Computed values

When Au₂SiS₃ in Cmc2₁, no. 36 (using the Ag₂SiS₃ cell parameters) is calculated with HISS, the computed minimum vertical band gap is 2.613 eV. When Pd₂Cd₅Au in Cmmm, no. 65 is calculated with AM05 (remark: doubtful: it includes the strain energy of another functional's geometry), the heat of formation is -0.25 eV atom⁻¹. When Ba₆SrCa₂Zn₃ in Cmm2, no. 35 (-1.5% isotropic strain within the (001) plane) is calculated with r2SCAN+rVV10, the volume is 42.1 Å³/atom. When CrRh in P4/mmm is calculated with MACE-MPA-0 (machine-learned potential) (remark: without LO-TO splitting), the highest optical phonon frequency at Γ is 185 cm^-1. When CoPd₅ in P6̄2m, no. 189 is calculated with DFT-r2SCAN, the D(E) averaged from about 0.2 eV below to about 0.2 eV above EF is 1.063 states/eV per atom, the spin polarisation in the vicinity of the Fermi level is -70.78 % and the highest spin magnetic moment among all atomic sites is 2.422 Bohr magnetons. When MgAg₃ in Pmmm, no. 47 is calculated with SevenNet-0 (machine-learned potential), the bulk modulus B is 78 GPa. We ran LDA (VWN) on PtFe₂Ni in R3̄m, no. 166 and found that its computed band gap Eg is 0.00 eV. We ran HSE06+D3 on stannane in C2/c, no. 15 (at 2 gigapascals) and found that its computed minimum vertical band gap is 5.783 eV. We ran DFT-PBEsol on Sc₃P₂Se in Immm, no. 71 (using the Sc₃As₂Se cell parameters) and found that its frequency of the lowest Γ-point optical mode (negative values denote imaginary frequencies) is 120.0 cm^-1. We ran PET-OMAD-S (machine-learned potential) on ordered Mg₀.₂₅Zn₀.₇₅S₀.₅Se₀.₅ in P3m1, no. 156 and found that its frequency of the lowest Γ-point optical mode (negative values denote imaginary frequencies) is 40.93 cm^-1, its directionally averaged lattice thermal conductivity κL at 300 K is 10.76 W m⁻¹ K⁻¹, its lattice thermal conductivity perpendicular to the c axis at 300 K is 12.43 W m⁻¹ K⁻¹, its lattice thermal conductivity in the c direction at 300 K is 7.427 W m⁻¹ K⁻¹ and its κl,avg (300 K, no isotope scattering) is 11.19 W m⁻¹ K⁻¹. We ran DFT-r2SCAN on BaZnGa₂Al in I4̄m2, no. 119 and found that its heat of formation is -0.43 eV atom⁻¹. We ran DFT-HSE06 on ordered Ag₂Te₀.₅Se₀.₅ in P4mm, no. 99 and found that its computed minimum vertical band gap is 2.494 eV and its directionally averaged hole effective mass (harmonic mean) is 0.469 m_e. When InGa₅Sb₃As₃ in P3m1, no. 156 is calculated with DFT-r2SCAN (remark: without LO-TO splitting), the highest optical phonon frequency at Γ is 253 cm^-1. When Sc₆TaVO₂ in Fm3̄m, no. 225 is calculated with DFT-PBEsol, the magnetic moment is 0.24 μ_B/atom. When RuNO2F6 in Cmmm is calculated with rVV10 (remark: without LO-TO splitting), the highest optical phonon frequency at Γ is 2316 cm^-1. We ran DFT-PBEsol on Na₂LiRhH₆ in P3̄m1, no. 164 (-0.8% isotropic strain within the (0001) plane) and found that its frequency of the lowest Γ-point optical mode (negative values denote imaginary frequencies) is 135.1 cm^-1. When ordered Si₀.₅Ge₁.₅N₂O in P1, no. 1 is calculated with DFT-PBEsol, the volume is 13.4 Å³/atom. When TaNb₂AsSb₂ in Imm2, no. 44 is calculated with DFT-r2SCAN, the volume is 20.1 Å³/atom. We ran DFT-HSE06 on LiScSTe in P3m1 (remark: without LO-TO splitting) and found that its highest optical phonon frequency at Γ is 392 cm^-1. We ran DFT-PBEsol on Zn₃CoN in P4/mmm, no. 123 (-1% [001] uniaxial strain) and found that its frequency of the lowest Γ-point optical mode (negative values denote imaginary frequencies) is -157.0 cm^-1. When L10 VPt (-1% [001] uniaxial strain) is calculated with DFT-r2SCAN, the volume is 13.9 Å³/atom. In the lab, unstrained VPt (P4/mmm) shows a volume of 14.08 Å³/atom (diffraction). When SrZrPd₂ in P4/mmm, no. 123 ((001) in-plane biaxial strain of -1.5%, no out-of-plane cell relaxation) is calculated with DFT-PBEsol, the frequency of the lowest Γ-point optical mode (negative values denote imaginary frequencies) is 71.61 cm^-1. We ran DFT-HSE06 on Ag₂GeTe₃ in Cmc2₁, no. 36 and found that its computed band gap Eg is 0.69 eV. Measurements on Ag2GeTe3 (phase not stated) find a band gap of 0.25 eV (existence of the compound disputed). We ran DFT-PBEsol on ordered Si₀.₅Ge₀.₅O₂ in Cc, no. 9 (-0.8% isotropic strain within the (001) plane) and found that its static k value is 4.6.